- Ba2InSbSe5 [Cmc2_1, no. 36], +2.25% strain applied along the [001] axis: GGA-PBEsol E_strain 1.500 meV atom⁻¹, longitudinal stress in uniaxial tension (+) or compression (−) 0.747 GPa
- wurtzite MgO [P63mc]: r²SCAN V/N 12 A^3/atom; vs experiment: MgO (Fm-3m): volume = 9.33 Å³/atom (diffraction)
- PbRu3O8 [C2/m, no. 12], -2% strain applied along the [001] axis: r²SCAN electronic DOS in a window of about ±0.4 eV centered on the Fermi energy 0.546 states/eV per atom
- TaMo7 [C2/m, no. 12]: r²SCAN electronic DOS in a window of about ±0.2 eV centered on the Fermi energy 0.508 states/eV per atom
- GeReSe4 [P3m1], at 0.5 GPa: r²SCAN+rVV10 electronic DOS in a window of about ±0.2 eV centered on the Fermi energy 0.572 states/eV per atom, spin polarisation of the electronic states near the Fermi level 58.13 %, maximum local spin moment 0.882 Bohr magnetons
- SrZnAsF [P4/nmm, no. 129], in the SrZnPF lattice: GGA-PBEsol (remark: doubtful) directional harmonic mean hole mass ⟨1/mh*⟩⁻¹ 0.340 m_e
- CdHgZnS3 [P3m1, no. 156]: Stillinger-Weber (force field) Hill-averaged shear modulus GH 33.75 GPa, isotropic Young's modulus in the Voigt–Reuss–Hill (VRH) scheme 88.47 GPa, C11 127.9 GPa, C12 53.28 GPa, C13 51.95 GPa, C33 131.0 GPa
- CdMnTe2 [I-42d, no. 122]: LDA (remark: not the ground state) heat of formation -0.1 eV per atom
- Sc3YGa2N6 [Cm]: GGA-PBE (remark: doubtful: it includes the strain energy of another functional's geometry) heat of formation -1.3 eV per atom
- ZrTi3O8 [P2, no. 3], under 10 GPa pressure: rigid-ion Morse (force field) (remark: without LO-TO splitting) maximum zone-center phonon frequency (no LO-TO splitting) 932 1/cm
- Y2InGaO6 [P-6m2, no. 187], under 16 GPa pressure: HSE06@PBE calculated minimum direct band gap 4.811 eV
- Ir2Se3 [Pbcn], +1.5% biaxial strain in the (001) plane: GGA-PBEsol largest Ir–ligand distance in the first coordination shell 2.537 Å, relative change in the (001) interplanar spacing -1.332 %